Computed values

According to PBE0@PBE, a 2D sheet of Sn2Ge2SeS3 (remark: doubtful) has an ionization energy of 5.35 eV.

According to GGA-PBE, B substituting for C (site 4 of 4) in SnSi5C4Ge2 (P3m1) (1 in 12) has a near-Fermi-level density of states (DOS, window half-width ≈ 0.4 eV) of 0.141 states/eV per atom.

When Ga2AlN3 (alloy, P63mc) is measured, the band gap is 4.09 eV (film, photoluminescence peak). According to HSE, Ga2AlN3 (P3m1) has a calculated largest gap near E_F of 3.445 eV and a calculated E_gap (HOMO-LUMO) of 3.445 eV.

When HfN (fcc, Fm-3m) is measured, the density is 13.94 g/cm³. At the GGA-PBE level, HfN (I4/mmm) shows a unit-cell edge length a of 3.207 angstrom, a c lattice constant of 4.532 angstrom, a mass density of 13.72 g/cc, a ⟨d_NN⟩ of 2.266 angstrom and an average distance d_avg from Hf to the 6 nearest atoms of 2.267 angstrom.

According to PET-MAD-S 1.6 (machine-learned potential), a neutral vacant Si site (VSi) in YSi2 (yttrium disilicide) (P6/mmm) (24-atom supercell, Y-rich conditions) has a defect formation energy of -1.39 eV.

According to GGA-PBE, tetragonal sodium niobate (P4/mbm) has an elastic constant C44 of 82.57 GPa.

According to PET-OMAD-S+D3(BJ) (machine-learned potential), AlB5N6 (P-62m) has a V/N of 9.2 Å3/atom.

At the rev-vdW-DF2 level, HfVMo2 (P2/m) shows a near-Fermi-level density of states (DOS, window half-width ≈ 0.4 eV) of 1.022 states/eV per atom.